Compound, Space group, Case, Theory, Average volume per atom [A^3/atom], experiment
MoCu4Al3, P4/mmm, -, HSE06 hybrid DFT, 13.3, -
CoNi2IrAl4, Pmmm, -, optB88-vdW, 12.4, -
Sc2NO, R-3m, -, BEEF-vdW, 11.4, -
NaBHfO4, I-4, -, MACE-MPA-0 (machine-learned potential), 14.0, -
GaAlNP, P3m1, +3% [0001] uniaxial strain, SCAN+rVV10, 15.7, -
GaP, P6_3/mmc, pressurized to 2 GPa, optB88-vdW, 17.4, GaP (F-43m) at ambient pressure: volume 20.24 Å³/atom (diffraction)
ordered RbAuSe0.5Te0.25S0.25, Imm2, pressurized to 4 GPa, DFT (PBEsol), 27.1, -
Sr2Cu2InSi, P4mm, -, DFT (PBEsol), 23.2, -
YAu2, I4/mmm, -, rev-vdW-DF2, 20.7, -
Nb2MoCo, P4/mmm, +3.6% [001] uniaxial strain, DFT (PBEsol), 15.4, -
V3PtS3Se5, P3m1, -, vdW-DF2, 22.7, -
MnAu5, Cmmm, -, DFT (PBEsol), 16.6, -